According to r²SCAN, Ga5Si11As4 (Pm, no. 6) has a calculated bandgap energy of 0.00 eV.
According to r²SCAN+rVV10, K2BaAs4S10 (P1) has a calculated bandgap energy of 1.06 eV.
According to HSE06, ordered In0.5Al0.5As (R3m, no. 160) has a calculated bandgap energy of 1.39 eV.
At the HSE06 level, CsCuO (Cmcm, no. 63) shows a calculated bandgap energy of 2.24 eV.
According to GW (G0W0 from r²SCAN), 2H-molybdenum diselenide (P63/mmc, no. 194) (start: r²SCAN) has a calculated bandgap energy of 1.48 eV. As measured, it has a band gap of 1.1 eV (2H, bulk, indirect).
At the HSE06 level, NaPbOCl (P4/nmm) shows a calculated bandgap energy of 3.42 eV.
At the r²SCAN+rVV10 level, PdGeO3 (Pmma, no. 51) shows a calculated bandgap energy of 1.17 eV.
According to HSE06, double perovskite Ba2MgMoO6 has a calculated bandgap energy of 3.46 eV. Experimentally, it has a band gap of 2.7 eV (powder, diffuse reflectance).
According to r²SCAN, Li2PdO3 (C2/m, no. 12) has a calculated bandgap energy of 1.85 eV. When Li2PdO3 (C2/m) is measured, the band gap is 2.29 eV (UV-vis diffuse reflectance).
At the r²SCAN level, Pb2(BO3)F (Cm, no. 8) shows a calculated bandgap energy of 3.75 eV.
At the HSE06 level, thorium nitride fluoride (ThNF) (R-3m, no. 166) shows a calculated bandgap energy of 3.28 eV. Measurements on it find a band gap of 3.0 eV (approximate experimental value).
At the GW (G0W0 from r²SCAN) level, AlRhO3 (R3m, no. 160) shows a calculated bandgap energy of 3.55 eV.
At the HSE06 level, Zn3WN4 (P-43m, no. 215) shows a calculated bandgap energy of 3.14 eV. Measurements on Zn3WN4 (Pmn21) find a band gap of 4.0 eV (powder, diffuse reflectance).
At the DD-r²SCANH with spin-orbit coupling level, strontium indate (SrIn2O4) (Fd-3m, no. 227) shows a calculated bandgap energy of 4.46 eV. In experiments on SrIn2O4 (orthorhombic, Pnma), the band gap is 3.67 eV (powder, diffuse reflectance).
At the GW (G0W0 from r²SCAN) level, PdGe2Se4 (P2/m, no. 10) (start: r²SCAN) shows a calculated bandgap energy of 1.41 eV.
According to r²SCAN, ThMoB4 (Cmmm) has a calculated bandgap energy of 0.00 eV.
According to HSE06, Be2PtSe3 (P-3m1) has a calculated bandgap energy of 0.00 eV.
At the HSE06 level, silver telluride (Ag2Te) (C2/c, no. 15) (ISPIN = 1) shows a calculated bandgap energy of 1.37 eV. Experiment gives Ag2Te (P21/c) a band gap of 0.06 eV.
At the r²SCAN+rVV10 level, cesium silver antimony chloride double perovskite shows a calculated bandgap energy of 1.56 eV.
At the HSE06 level, demicheleite-(Cl) (bismuth sulfochloride) shows a calculated bandgap energy of 2.52 eV. In the lab, BiSCl (Pnma) shows a band gap of 1.89 eV (SbSI type).
According to r²SCAN, AcAsO4 (I41/a) has a calculated bandgap energy of 4.82 eV.
According to r²SCAN+rVV10, NaCu6Se4 (R-3m, no. 166) has a calculated bandgap energy of 0.00 eV.
According to HSE06, LiZnI6Br (P1, no. 1) has a calculated bandgap energy of 1.88 eV.
At the HSE06 level, Na2AgBi (Cmcm, no. 63) shows a calculated bandgap energy of 0.82 eV.
At the HSE06 level, CaAl2P2 (R-3m, no. 166) shows a calculated bandgap energy of 0.77 eV.
According to r²SCAN, RbSc2NTe2 (P4/mmm, no. 123) has a calculated bandgap energy of 0.54 eV.
At the HSE06 level, hafnium disulfide (HfS2) (Fd-3m, no. 227) shows a calculated bandgap energy of 1.43 eV. Measurements on HfS2 (1T octahedral layered, P-3m1) find a band gap of 1.96 eV.
At the r²SCAN+rVV10 level, Na2Sr3O4 (R-3m) shows a calculated bandgap energy of 3.78 eV.
At the HSE06 level, ZrTiO4 (P21212) shows a calculated bandgap energy of 4.35 eV. In the lab, ZrTiO4 (alloy, Pbcn) shows a band gap of 3.65 eV (diffuse reflectance at room temperature).
At the PBEsol level, RhGaGe (F-43m, no. 216) shows a calculated bandgap energy of 0.00 eV.
According to HSE06, K2Zn2AlAs3 (P63mc) has a calculated bandgap energy of 1.14 eV.
At the PBE level, zirconium germanate (ZrGeO4) (P-421m, no. 113) shows a calculated bandgap energy of 2.36 eV.